DFT results

| Compound | Space group | System | observed | Functional | V/N [Å³/atom] |
|---|---|---|---|---|---|
| SrMnSbF | P4/nmm, no. 129 | +1.5% strain applied along the [001] axis | - | GGA-PBEsol | 20.9 |
| CaPt2Al9 | P6/mmm, no. 191 | biaxially strained by +1% in the (0001) plane | - | MACE-MPA-0 (machine-learned potential) | 18.9 |
| ordered SnS0.5Se0.25Te0.25 | C2/m, no. 12 | biaxially strained by -0.5% in the (100) plane | - | GGA-PBE | 27.7 |
| Al2PSb | R3m | -1% uniaxial strain along [0001] | - | PET-MAD-S 1.6+D3(BJ) (machine-learned potential) | 24.3 |
| simple cubic elemental antimony | - | - | volume = 31.55 Å³/atom (diffraction) | LDA | 29.0 |
| beta-rhenium(IV) chloride | - | +2% strain applied along the [001] axis | - | PBE+D3(BJ) | 24.3 |
| In3AlAs3Bi | Amm2, no. 38 | - | - | PET-OMat-S (machine-learned potential) | 30.4 |
| ordered Ge0.5Si0.5O2 | P21/c, no. 14 | - | - | PBEsol+U | 8.7 |